{"formula": "GaTi2C MAX phase", "case": "spin-orbit: if heavy", "xc": "DFT-r2SCAN", "phonon-limited resistivity at 300 K along the best direction in r2SCAN, with any correction for spin-orbit coupling [μΩ cm]": 10.79, "ratio of the highest to the lowest resistivity by direction in r2SCAN, with any correction for spin-orbit coupling": 4.91, "phonon-limited resistivity at 77 K by Ziman's formula [μΩ cm]": 1.55, "rise of the phonon-limited resistivity with temperature at 300 K in r2SCAN, with any correction for spin-orbit coupling [% per K]": 0.419, "Drude lifetime of the electrons at 300 K in r2SCAN, with any correction for spin-orbit coupling [fs]": 22.3, "plasma energy in r2SCAN, with any correction for spin-orbit coupling [eV]": 3.87}
{"formula": "AgPdCaLiSb2", "sg": "R3m", "xc": "DFT-PBEsol", "bulk modulus [GPa]": 64}
{"formula": "SnK8Sb4", "sg": "Fd-3m", "case": "temperature: 300, mass of: K, mass: 133.0", "xc": "Boltzmann equation in r²SCAN, with K's mass set to 133", "mean lattice thermal conductivity at 300 K by the Boltzmann equation in r2SCAN, with one element's mass changed [W/(m K)]": 0.53, "lattice thermal conductivity in its best direction at 300 K by the Boltzmann equation in r2SCAN, with one element's mass changed [W/(m K)]": 0.53, "lattice thermal conductivity in its worst direction at 300 K by the Boltzmann equation in r2SCAN, with one element's mass changed [W/(m K)]": 0.53, "ratio of the best direction's lattice thermal conductivity to the worst's at 300 K by the Boltzmann equation in r2SCAN, with one element's mass changed": 1.00, "mean lattice thermal conductivity with one isotope of each element at 300 K by the Boltzmann equation in r2SCAN, with one element's mass changed [W/(m K)]": 0.53, "mean width of the phonons, as a share of their frequency, at 300 K by the Boltzmann equation in r2SCAN, with one element's mass changed [%]": 3.70}
{"formula": "SnRb4O4", "sg": "P21/c", "case": "(100) surface plane", "xc": "DFT-r2SCAN", "surface energy [J/m2]": 0.2}
{"formula": "AlFe4CuS8", "sg": "P-4", "case": "(001) surface plane", "xc": "DFT-r2SCAN", "surface energy [J/m2]": 0.5}
{"formula": "AlZn2Rh3", "sg": "Cmmm", "xc": "DFT-r2SCAN", "energy of formation [eV/atom]": -0.7}
{"formula": "SnPb2GeTe4", "sg": "Cm", "xc": "DFT-HSE06", "energy of formation [eV/atom]": -0.3}
{"formula": "hafnium tetraboride", "sg": "P4/mbm", "xc": "DFT-PBEsol", "density [g/cm³]": 8.10, "energy above competing phases [meV/atom]": 357, "states at Fermi level [per eV per atom]": 0.19}
{"formula": "VNbAl4Li2N8", "sg": "P21", "case": "(10-2) surface plane", "xc": "DFT-r2SCAN", "remark": "may be polar", "surface energy [J/m2]": 1.9}
{"formula": "Cs8AuTl6In5", "sg": "R-3c", "xc": "DFT-HSE06", "calculated band gap [eV]": 0.0}
{"formula": "LiAl4O5(OH)3", "sg": "Pm", "xc": "DFT-r2SCAN", "remark": "without LO-TO splitting", "top optical phonon [cm-1]": 3376}
{"formula": "Al2Fe2SiB6", "sg": "Cmmm", "case": "(101) surface plane", "xc": "DFT-PBEsol", "surface energy [J/m2]": 1.5}
{"formula": "L10 CuNi", "xc": "DFT-r2SCAN", "density [g/cm³]": 9.32, "energy above competing phases [meV/atom]": 80, "cohesive energy [eV/atom]": 4.19, "states at Fermi level [per eV per atom]": 0.92}
{"formula": "GaTa2C MAX phase", "xc": "DFT-r2SCAN", "root-mean-square Fermi velocity [10⁵ m/s]": 5.92, "plasma frequency along a [eV]": 5.76, "plasma frequency along b [eV]": 5.76, "plasma frequency along c [eV]": 2.81}
{"formula": "SnPb2O6", "sg": "Pnnm", "case": "carriers: electrons, per-atom: 0.1", "xc": "DFT-r2SCAN", "superconducting temperature with 0.1 electrons per atom in r2SCAN [K]": 6.7, "superconducting temperature by anisotropic theory with 0.1 electrons per atom in r2SCAN [K]": 6.9, "electron-phonon coupling λ with 0.1 electrons per atom in r2SCAN": 0.60, "logarithmic mean energy of the phonons that couple with 0.1 electrons per atom in r2SCAN [meV]": 28.4}
{"formula": "W7Sn4S14Cl8", "sg": "P3", "xc": "r²SCAN+rVV10", "net moment [μB/atom]": 0.0}
{"formula": "Be5GeAs2Se4", "sg": "P-4m2", "xc": "r²SCAN+rVV10", "net moment [μB/atom]": 0.0}
{"formula": "B1 indium nitride", "xc": "DFT-HSE06", "calculated band gap [eV]": 1.1, "experiment": "InN (wurtzite, P63mc): band gap = 0.67 eV (300 K)"}
{"formula": "In2Te3Se2", "sg": "C2/m", "xc": "r²SCAN+rVV10", "shear modulus [GPa]": 18, "Young's modulus [GPa]": 42}
{"formula": "AlLaBaSiO6", "sg": "F-43m", "xc": "DFT-HSE06", "calculated least direct gap [eV]": 5.72}
{"formula": "Zn3H2Br4", "sg": "Fdd2", "xc": "DFT-HSE06", "energy of formation [eV/atom]": -0.7}
{"formula": "ilmenite-type zinc metagermanate", "sg": "R-3", "xc": "G0W0 from r²SCAN (with r²SCAN's spin-orbit coupling added)", "calculated least direct gap by G0W0 with spin-orbit coupling [eV]": 5.22, "calculated excess of the least direct gap over the band gap by G0W0 with spin-orbit coupling [eV]": 0.22}
{"formula": "GaCdAgTe3", "sg": "Cm", "xc": "r²SCAN+rVV10", "volume [Å³/atom]": 32}
{"formula": "In11AuRb6Cs2", "sg": "R-3c", "xc": "DFT-r2SCAN", "volume [Å³/atom]": 41}
{"formula": "zinc germanium nitride", "sg": "Pca21", "case": "(010) surface plane", "xc": "DFT-r2SCAN", "ionization energy [eV]": 6.1}
{"formula": "NbLi5O5", "sg": "C2/m", "xc": "DFT-r2SCAN", "shear modulus [GPa]": 72, "Young's modulus [GPa]": 176}
{"formula": "delafossite copper indium oxide", "sg": "R-3m", "xc": "r²SCAN+U", "strongest Raman line above 50 cm⁻¹ [cm⁻¹]": 665, "scattering efficiency of the strongest Raman line above 50 cm⁻¹ [10⁻⁹ per cm and steradian]": 59.0, "scattering efficiency of all the Raman lines above 50 cm⁻¹, longitudinal ones aside [10⁻⁹ per cm and steradian]": 73.8, "share of the strongest Raman line in the spectrum's area [%]": 80, "highest vibration at Γ, without the longitudinal shift [cm⁻¹]": 665, "experiment": "highest zone-centre phonon = 678 cm⁻¹ (3-layer polytype, powder, Raman)"}
{"formula": "Ag2CdGeS4", "sg": "Pmn21", "xc": "HSEsol", "net moment [μB/atom]": 0.0}
{"formula": "BeAl2SiN4", "sg": "I-4", "xc": "DFT-HSE06", "volume [Å³/atom]": 9}
{"formula": "AgKTe", "sg": "P63/mmc", "case": "(11-22) surface plane", "xc": "r²SCAN+rVV10", "surface energy [J/m2]": 0.5}
{"formula": "beryllium silicate", "sg": "Pmn21", "xc": "DFT-r2SCAN", "lattice thermal conductivity in its best direction at 300 K by the Boltzmann equation in r2SCAN [W/(m K)]": 86.87}
{"formula": "Ti4Li2NaO8", "sg": "P-4m2", "xc": "DFT-r2SCAN", "volume [Å³/atom]": 10}